Computed values

orthorhombic Pb2TiSnO6 (space group Amm2), point defect V_O[0] (site 4 of 5), supercell size: 30 atoms by WC → calculated widest gap near the Fermi level 1.567 eV, calculated gap between filled and empty levels 1.567 eV
monoclinic ordered Sn0.5Ge0.5S0.25Se0.75 (space group Pm) by revTPSS → calculated widest gap near the Fermi level 0.822 eV, calculated gap between filled and empty levels 0.822 eV
rutile SnO2 (space group P42/mnm), point defect N_O, biaxial ε_∥ = +3% on (001), 12.5% N by HSE06@PBE → calculated widest gap near the Fermi level 2.704 eV, calculated gap between filled and empty levels 2.704 eV, net spin moment of the cell 1 μB, largest spin moment on one atom 0.312 μB; vs expt.: SnO2 (P42/mnm): band gap 3.5 eV (n-type electrode)
tetragonal InAl2Sb3 (space group I-4m2), point defect In_Al[0], supercell size: 30 atoms by DFT (PBEsol) → calculated widest gap near the Fermi level 0.742 eV, calculated gap between filled and empty levels 0.742 eV
anatase HfO2, point defect V_Hf[0], supercell size: 30 atoms by DFT (r2SCAN) → calculated widest gap near the Fermi level 3.705 eV, calculated gap between filled and empty levels 0.994 eV; vs expt.: HfO2 (phase not stated): band gap 6.0 eV (gate oxide)
monoclinic Na3BiO4 (space group P2/c) by DFT-LDA → calculated widest gap near the Fermi level 2.237 eV, calculated gap between filled and empty levels 1.054 eV; vs expt.: band gap 2.61 eV (monoclinic, powder)
Sc3In2N5 (space group C2/m), neutral N vacancy (site 1 of 3), 30-atom cell by DFT (PBEsol) → calculated widest gap near the Fermi level 1.052 eV, calculated gap between filled and empty levels 0.000 eV
trigonal ordered In0.5Al0.5N (space group P3m1) by mBJ → calculated widest gap near the Fermi level 1.525 eV, calculated gap between filled and empty levels 1.525 eV; vs expt.: In0.5Al0.5N (alloy, wurtzite, P63mc): optical gap 2.56 eV (film, sputtered on sapphire, degenerate n-type 10^20-10^21 cm-3, Burstein-Moss shifted)